Simulation summary

crystal, symmetry, case, lab value, theory, remark, result
WAl4, Cm, -, -, r²SCAN+rVV10, -, cohesive energy 4.81 eV per atom
scandium orthoaluminate perovskite, Pnma, -, -, B3LYP, -, theoretical band gap 6.80 eV
orthorhombic CoBaF₄, Cmc2₁, -, "ordered moment 3.4 μB (for Co, 4.7 K)", BLYP, -, spin moment of Co 2.51 μB
ammonium chloride phase III, -, -, -, MS2, -, theoretical band gap 5.68 eV
trigonal Mn₂SrAs₂, P-3m1, -, "ordered moment 3.6 μB (trigonal CaAl2Si2-type, for Mn, neutron diffraction)", MS2, -, spin moment of Mn 3.90 μB
cubic Sn₇Ru₃, Im-3m, -, "volume 20.46 Å³/atom (293 K, diffraction)", "MACE-MPA-0 (a learned potential that was trained on PBE), at its own relaxed structure and not DFT's", -, volume 20.8 Å³ per atom
Pb5Ge3O11, P3, -, "bulk modulus 39.44 GPa (trigonal, single crystal, 298 K, Hill average of single-crystal constants, adiabatic, resonance)", AM05, -, bulk modulus 32 GPa
monoclinic SnCdNa₂S₄, C2, -, -, r2SCAN meta-GGA, -, energy of formation -0.95 eV per atom
lawrencite (iron dichloride), -, -, "saturation moment per atom 1.467 μB (single crystal, in a saturating field, 4.2 K, saturation magnetisation above the metamagnetic transition)", vdW-DF3-opt2, in its own antiferromagnetic order, net moment 0.00 μB per atom
M-type hexaferrite BaM, -, -, "a = 5.9, c = 23.22 Å (M-type hexaferrite, powder, X-ray diffraction)", RPBE, -, lattice constant a 5.948 Å; lattice constant c 23.620 Å
Ti₂GeC MAX phase, -, -, -, r²SCAN+rVV10, -, cohesive energy 6.32 eV per atom
Cu2MnIn, Fm-3m, -, "a = 6.206 Å (L21, 298 K)", DFT (PBE), -, lattice constant a 6.206 Å
CsCl-type AlIr, -, -, -, vdW-DF-cx, -, volume 13.4 Å³ per atom
monoclinic Hg₃Cs₂I₈, Cm, -, -, rev-vdW-DF2, -, lattice constant a 7.390 Å; lattice constant b 21.960 Å; lattice constant c 7.677 Å; cell angle β 110.47 degrees
monoclinic NbS₂Cl₂, C2/m, -, "band gap 1.89 eV (single crystal, 298 K, indirect, optical absorption)", MS2, -, theoretical band gap 1.82 eV
hexagonal MgEu₉B₂₀O₄₁S₂, P6₃/m, -, -, DFT (PBEsol), -, volume 10.1 Å³ per atom
tetragonal PbLi₂GeS₄, I-42m, -, -, vdW-DF-cx, -, energy of formation -0.86 eV per atom
Heusler AlTiCo₂, -, -, -, optB86b-vdW, -, volume 12.1 Å³ per atom
PtPb, P63/mmc, -, "a = 4.26, c = 5.47 Å (B8_1)", DFT (PBEsol), -, lattice constant a 4.298 Å; lattice constant c 5.475 Å
α-beryllium dihydride, Ibam, -, BeH2 (amorphous): formation enthalpy -19 kJ/mol, rev-vdW-DF2, -, energy of formation -0.10 eV per atom
Mg2Pb, Fm-3m, -, -, r²SCAN+D4, -, theoretical least direct gap 0.72 eV
tetragonal YNaTe₄O₁₀, P4₂/nbc, -, -, "r²SCAN, corrected for spin-orbit coupling", -, energy of formation -1.68 eV per atom
tetragonal zirconium(IV) silicate, I4₁/amd, -, "shear modulus 108.92 GPa (zircon, single crystal, 298 K, Hill average from single-crystal elastic constants, ultrasonic pulse), Young's modulus 165 GPa (zircon, ceramic, 298 K), Poisson's ratio 0.25 (zircon, 298 K), C11 424.3 GPa (zircon, single crystal, 298 K, nonmetamict), C12 70.3 GPa (zircon, single crystal, set iii of three), C13 150.2 GPa (zircon)", SCAN, -, isotropic shear modulus 103 GPa; isotropic Young's modulus 269 GPa; isotropic Poisson's ratio 0.303; elastic constant C11 423 GPa; elastic constant C12 66.2 GPa; elastic constant C13 154 GPa
rock-salt CaO, Fm-3m, -, highest zone-centre phonon 295 cm⁻¹ (infrared dielectric response), r²SCANh, without LO-TO splitting, top optical phonon 289 cm⁻¹
inverse spinel ferrous orthotitanate, Imma, -, Fe2TiO4 (Fd-3m): band gap 2.12 eV, PBE0, -, theoretical band gap 2.08 eV
antifluorite dipotassium selenide, -, at the r2SCAN+rVV10 geometry, -, HSE06 hybrid DFT, -, theoretical band gap 3.06 eV
CuCrO2, R-3m, -, volume 10.91 Å³/atom (diffraction), vdW-DF2, -, volume 11.8 Å³ per atom
calcite-type gallium orthoborate, -, -, "volume 8.53 Å³/atom (100 K, diffraction)", r²SCAN+rVV10, -, volume 8.5 Å³ per atom
MoPt2-type VPt2, Immm, -, -, r2SCAN meta-GGA, -, spin moment of V 1.12 μB
MnGeO3, Pbca, -, "a = 5.437, b = 19.245, c = 9.228 Å (diffraction, on the paper's own axes)", PBE+U, -, lattice constant a 5.571 Å; lattice constant b 19.595 Å; lattice constant c 9.443 Å
orthorhombic chromium dichloride, Pnnm, -, "ordered moment 3.86 μB (distorted rutile, for Cr)", rVV10, -, spin moment of Cr 3.29 μB
PbF2, Fm-3m, -, a = 5.931 Å (fluorite), HSEsol, -, lattice constant a 5.877 Å